Computed values

formula & space group & system & expt. & theory & remark & result \\
\hline
Ge3Sn3N8 & P-6 & - & - & PET-OMat-S (machine-learned potential) & without LO-TO splitting & maximum zone-center phonon frequency (no LO-TO splitting) 812 cm⁻¹ \\
InGa4P3As2 & R3m & - & - & AM05 & doubtful: it includes the strain energy of another functional's geometry & E_form -0.32 eV atom⁻¹ \\
M'-YTaO4 & P2/c & - & YTaO4 (C2/c): band gap = 5.0 eV (transmittance) & DFT (PBE) & - & calculated minimum direct band gap 4.438 eV \\
Rb2NiF6 & Fm-3m & - & - & DFT (PBEsol) & - & E_form -2.38 eV atom⁻¹ \\
Pd6AlBBi & P-6 & uniaxial strain ε = -2.4% along [0001] & - & r2SCAN meta-GGA & - & N(E) within ~0.2 eV of EF 0.297 states/eV per atom; E(ε) − E(0) 3.303 meV atom⁻¹; tension-positive uniaxial stress -3.081 GPa \\
MnFe2Si & Fm-3m & - & - & MACE-MPA-0 (machine-learned potential) & - & min. optical phonon freq. at Γ (imag. as negative) 198.4 cm⁻¹ \\
SnZrSSe3 & Pm & same cell size and shape as SnPtSSe3 & - & PBE+D3(BJ) & - & calculated band gap 0.00 eV \\
YVAs2 & P4/mmm & biaxially strained by +3% in the (001) plane & - & DFT (PBEsol) & - & strain component in the direction normal to (001) -0.587 % \\
CuS & F-43m & - & CuS (covellite, P63/mmc): formation enthalpy = -53.1 kJ/mol (298.15 K) & r2SCAN meta-GGA & doubtful: it includes the strain energy of another functional's geometry & E_form -0.28 eV atom⁻¹ \\
TaW5Mo2 & Pm & -2% biaxial strain in the (010) plane & - & DFT (PBEsol) & - & cell parameter a 2.687 angstrom; unit-cell edge length b 4.547 angstrom; length of lattice vector c 10.15 angstrom; ρ_calc 17.36 g/cm3; mean NN distance 2.663 angstrom; minimum distance from W to its nearest neighbors 2.654 angstrom \\
rock-salt PbSe & Fm-3m & - & bulk modulus = 47.7 GPa (cubic, from single-crystal elastic constants) & DFT-LDA & - & bulk modulus B0 60 GPa \\
MgCu2SiO4 & P-3m1 & under 4 GPa & - & DFT (PBE) & - & cell parameter a 2.917 angstrom; length of lattice vector c 11.61 angstrom; ρ_calc 4.727 g/cm3; mean NN distance 1.847 angstrom; minimum distance from Mg to its nearest neighbors 2.018 angstrom; maximum first-shell Mg–neighbour separation r_max 2.018 angstrom \\
ScNbO4 & Pmn21 & -2% uniaxial strain along [001] & - & DFT (PBEsol) & - & E(ε) − E(0) 3.424 meV atom⁻¹; tension-positive uniaxial stress -4.698 GPa \\
VMoN2 & P-6m2 & - & - & DFT (PBEsol) & - & N(E) within ~0.2 eV of EF 0.388 states/eV per atom; mean magnitude of the group velocity on the Fermi surface 3.779 10⁵ m/s \\
TiSSe & P6_3mc & - & - & r²SCAN+rVV10 & doubtful & N(E) within ~0.2 eV of EF 0.137 states/eV per atom \\
phosphorus & - & 2D sheet & - & revPBE & without LO-TO splitting & maximum zone-center phonon frequency (no LO-TO splitting) 455 cm⁻¹ \\
CdTe & P6422 & - & CdTe (F-43m): volume = 34.01 Å³/atom (diffraction) & DFT (PBE) & - & volume per atom 32.3 Å³/atom \\
Ag2InGaTe4 & I-4 & - & AgGa0.5In0.5Te2 (alloy, I-42d): band gap = 1.14 eV (film, optical absorption) & HSE06@PBE & - & calculated band gap 1.02 eV \\
In2Al4NSb5 & P3m1 & under 6 GPa & - & DFT-LDA & - & calculated band gap 0.00 eV \\
Sc3YBN5 & R3m & - & - & DFT (PBE) & - & ρ_calc 4.635 g/cm3; mean NN distance 2.193 angstrom; cell parameter a 3.166 angstrom; length of lattice vector c 37.71 angstrom; mean distance between the boron site and the 6 closest atoms 2.056 angstrom \\
HfSTe & - & sheet, +1% biaxial strain in its plane & - & DFT (PBE) & - & mean NN distance 2.673 angstrom; thickness d from the bottommost to the topmost atom 3.157 angstrom; minimum distance from Te to its nearest neighbors 2.911 angstrom; maximum first-shell Te–neighbour separation r_max 2.911 angstrom \\
CoPtGeSi & Pmn2_1 & same cell size and shape as CoNiGeSi & - & DFT (PBEsol) & - & calculated band gap 0.00 eV \\
RbCaInP2 & P-4m2 & biaxially strained by +1.2% in the (001) plane & - & GW (G0W0 from PBE) & - & calculated minimum direct band gap 1.622 eV \\
LaFeSi & P4/nmm & under 10 GPa & LaFeSi (Cu2Sb type, P4/nmm) at ambient pressure: a = 4.052, c = 7.179 Å & DFT (PBEsol) & - & cell parameter a 3.956 angstrom; length of lattice vector c 6.575 angstrom; ρ_calc 7.194 g/cm3; mean NN distance 2.485 angstrom; minimum distance from Si to its nearest neighbors 2.262 angstrom; maximum first-shell Si–neighbour separation r_max 2.262 angstrom \\